First-principles data

BaAsH (P2_1/m) was studied in PBEsol+SOC, where its volume per atom equals 25 Å3/atom.
As measured, unstrained PdCoO2 (delafossite, R-3m) has a highest zone-centre phonon of 730 cm⁻¹ (single crystal). Within DFT (r2SCAN), delafossite PdCoO2 (R-3m) (uniaxially strained by +0.75% along [1-100]) (remark: without LO-TO splitting) is found to have a highest optical phonon frequency at Γ of 713 cm-1.
La4Zn4Ge2InSn (Imm2) was studied in DFT (PBEsol), where its volume per atom equals 24 Å3/atom.
In2B3N2Sb3 (Imm2) was studied in DFT (PBEsol), where its formation energy per atom equals 0.5 eV per atom.
Within hybrid DFT (HSE06), Zn4S2SeTe (P-4m2) is found to have a computed direct band gap of 2.039 eV.
ordered W0.25Mo0.75 (Immm) (lattice fixed to that of TiMo3) was studied in PET-MAD-S 1.6 (machine-learned potential), where its lowest ω_opt(Γ) (< 0 if imaginary) equals 109.2 cm-1.
Within HISS, InGa3TlSb5 (R3m) is found to have a computed band-gap energy of 0.0 eV.
Within hybrid DFT (HSE06), chromium monophosphide (CrP) (I4_1md) (lattice fixed to that of VP) is found to have a computed band-gap energy of 0.0 eV.
PdCuAl2 (P4/mmm) was studied in DFT (r2SCAN), where its cell parameter a equals 4.254 Å, its lattice constant c equals 3.006 Å, its density ρ equals 6.835 g/cm³ and its average nearest-neighbor distance equals 2.604 Å.
Within DFT (r2SCAN), ScIn2AlN4 (Pmm2) is found to have an average electron effective mass of 0.18 mₑ.
Within GFN1-xTB (tight binding), AlGa3P2As2 (P3m1) (external pressure of 4 GPa) is found to have a volume per atom of 22 Å3/atom.
Within DFT-LDA, BaPdZn2 (R-3m) (ε_biax = +2.4% in the (0001) plane) is found to have a near-Fermi-level density of states (DOS, window half-width ≈ 0.2 eV) of 0.573 states/eV per atom, a Fermi-surface average of v_F of 5.133 10⁵ m/s, a ΔE vs. the undeformed cell of 12.50 meV/atom and a mean biaxial stress (tension positive) of 3.677 GPa.
Y4AsP2Se (P2/m) was studied in DFT (r2SCAN), where its formation energy per atom equals -2.0 eV per atom.
Within DFT (PBEsol), Zr4Pt3NiGe4 (R3m) is found to have a formation energy per atom of -1.0 eV per atom.
Cd5ZnSSe5 (R3) (ε_biax = +1% in the (0001) plane) was studied in PET-OMAD-S (machine-learned potential), where its ΔE vs. the undeformed cell equals 1.425 meV/atom and its mean biaxial stress (tension positive) equals 0.872 GPa.
Ag2Sb (Fm-3m) was studied in hybrid DFT (HSE06), where its near-Fermi-level density of states (DOS, window half-width ≈ 0.2 eV) equals 0.351 states/eV per atom and its Fermi-surface average of v_F equals 10.11 10⁵ m/s.
Ca2VN3 (C2/c) (lattice fixed to that of Ca2NbN3) was studied in hybrid DFT (HSE06) (remark: without LO-TO splitting), where its highest optical phonon frequency at Γ equals 778 cm-1.
Within DFT (PBEsol), Mg2La2Au2Si3Ge (C2) is found to have a bulk modulus B of 91 GPa.
Within HSEsol, Ba4LiZn3Ge4 (I-42m) is found to have a computed band-gap energy of 0.0 eV.
Within DFT (r2SCAN), NbMo2 (Cmcm) (at 4 GPa) is found to have a maximum distance from Nb to its first-shell neighbors of 2.795 Å and a ΔV/V_0 of -1.605 %.
Experiment gives SrZnO2 (Pnma) a band gap of 3.95 eV (nanostructure, optical absorption edge). Within hybrid DFT (HSE06), strontium zinc oxide (SrZnO2) (Pnma) (external pressure of 8 GPa) is found to have a computed band-gap energy of 4.1 eV.
Measurements on unstrained MnRh (Pm-3m) find a volume of 14.10 Å³/atom (diffraction). Within DFT (PBEsol), MnRh (Pm-3m) (+1.6% biaxial strain in the (110) plane) is found to have a volume per atom of 14 Å3/atom.
Ga4AlBP6 (P3m1) was studied in PET-MAD-S 1.6 (machine-learned potential), where its volume per atom equals 19 Å3/atom.
Cs2KRbPt2C4 (Cm) (ε_biax = -3% in the (010) plane) was studied in DFT (r2SCAN), where its lowest ω_opt(Γ) (< 0 if imaginary) equals -27.60 cm-1.